DFT results

2H-AlAuO2 (P63/mmc) (biaxial ε_∥ = -1%, (0001) plane) was studied in SevenNet-0 (machine-learned potential), where its mean atomic volume equals 11.4 Å^3/atom.
ZrC (F-43m) (keeping the SnC lattice) was studied in PBEsol, where its G_H equals 35.60 GPa, its polycrystalline Young's modulus (Hill) equals 99.32 GPa, its elastic stiffness c11 equals 185.3 GPa, its elastic stiffness c12 equals 143.5 GPa and its elastic stiffness c44 equals 50.87 GPa. In experiments on unstrained ZrC (Fm-3m), the shear modulus is 164.5 GPa and the Young's modulus is 400 GPa (ceramic, typical value).
Within LDA, AgScC2 (P4/nmm) (remark: doubtful: it includes the strain energy of another functional's geometry) is found to have a heat of formation of 0.18 eV atom⁻¹.
Within PBE, Co3TlN (Pm-3m) is found to have a heat of formation of 0.17 eV atom⁻¹.
anatase HfO2 was studied in LDA, where its mean atomic volume equals 13.6 Å^3/atom. Experimentally, HfO2 (P21/c) has a volume of 11.53 Å³/atom (diffraction).
Within rVV10, YBr (P-3m1) (remark: doubtful: the cell is unstable against strain in DFT) is found to have an elastic stiffness c44 of 6.63 GPa and a VRH Poisson's ratio of 0.350.
Within PBE, Sn2NiCu2Ag3 (Pm) (biaxial ε_∥ = -0.75%, (001) plane) is found to have a N(E) within ~0.2 eV of E_F of 0.385 states/eV per atom, a strain energy E_s of 0.738 meV per atom and a mean in-plane stress (negative in compression) of -0.840 GPa.
NiPtGeSi (Pmn21) was studied in SevenNet-l3i5 (machine-learned potential) (remark: without LO-TO splitting), where its highest-frequency Γ mode without LO–TO splitting equals 321 1/cm.
SnSiO4 (P2) (+2% uniaxial strain along [010]) was studied in r2SCAN, where its lattice parameter a equals 5.708 angstrom, its b equals 5.368 angstrom, its c-axis length equals 8.380 angstrom, its theoretical density equals 4.130 g cm⁻³, its mean nearest-neighbor separation equals 1.713 angstrom and its shortest Si–neighbor distance in the first coordination shell equals 1.619 angstrom.
Within PET-MAD-S 1.6 (machine-learned potential), CdHgTe2 (P-4m2) is found to have a bulk modulus K of 38 GPa.
ordered Ga0.5Al0.5N (P3m1) was studied in r2SCANh+SOC, where its calculated minimum vertical band gap equals 3.895 eV.
ordered Hf0.6Zr0.2Ti0.2N (Imm2) (biaxial ε_∥ = -1.5%, (001) plane) was studied in r2SCAN, where its N(E) within ~0.2 eV of E_F equals 0.314 states/eV per atom, its strain energy E_s equals 9.243 meV per atom and its mean in-plane stress (negative in compression) equals -8.852 GPa.
Ge7C (C2/m) (biaxial ε_∥ = +1.5%, (001) plane) was studied in LDA, where its N(E) within ~0.4 eV of E_F equals 0.103 states/eV per atom, its strain energy E_s equals 5.100 meV per atom and its mean in-plane stress (negative in compression) equals 2.615 GPa.
Within PBEsol, ordered FeSn0.25Ge1.75 (Amm2) (biaxial ε_∥ = -1%, (100) plane) is found to have a lattice parameter a of 4.960 angstrom, a b of 8.314 angstrom, a c-axis length of 8.235 angstrom, a theoretical density of 8.319 g cm⁻³, a mean nearest-neighbor separation of 2.494 angstrom and a shortest Sn–neighbor distance in the first coordination shell of 2.600 angstrom.
MgZn3HfO6 (R3m) was studied in PBE, where its heat of formation equals -2.17 eV atom⁻¹.
4H-ZnS (P63mc) was studied in SevenNet-0 (machine-learned potential), where its mean atomic volume equals 20.3 Å^3/atom. Experiment gives it a volume of 19.81 Å³/atom (4-layer polytype, diffraction).
Ag2MgSiS4 (I-4) was studied in HSE06@PBE, where its calculated minimum vertical band gap equals 3.133 eV.
Ge3N4 (P31c) ((10-10) plane strained biaxially by +2%, remaining dimensions unchanged) was studied in PBE, where its calculated VBM–CBM gap equals 1.92 eV.
Within PBEsol, Nb3Hf3C4 (P3m1) (under 5 GPa pressure) is found to have a mean atomic volume of 13.6 Å^3/atom.
Within WC, LaPIn2O6 (P-3m1) is found to have a hole conductivity effective mass (directional harmonic mean) of 2.719 m₀.
CuAu-ordered GaAlAs2 (P-4m2) was studied in PBE+D3(BJ), where its calculated VBM–CBM gap equals 1.07 eV.
Ta4Nb3C7 (R3m) (-2% biaxial strain in the (0001) plane) was studied in PBEsol, where its perpendicular strain ε_⊥ along the (0001) normal equals 1.476 %.
Within PBEsol, Al8NiCuMo2 (P4/mmm) is found to have a lattice parameter a of 6.104 angstrom, a c-axis length of 5.519 angstrom, a theoretical density of 4.280 g cm⁻³, a mean nearest-neighbor separation of 2.540 angstrom, a shortest Al–neighbor distance in the first coordination shell of 2.529 angstrom and a largest Al–ligand distance in the first coordination shell of 3.089 angstrom.
orthorhombic GeS (Pnma) was studied in PET-OMat-S (machine-learned potential) (remark: doubtful: it includes the strain energy of another functional's geometry), where its heat of formation equals -0.26 eV atom⁻¹. In the lab, GeS (Pnma) shows a formation enthalpy of -69 kJ/mol, or -0.358 eV/atom (orthorhombic).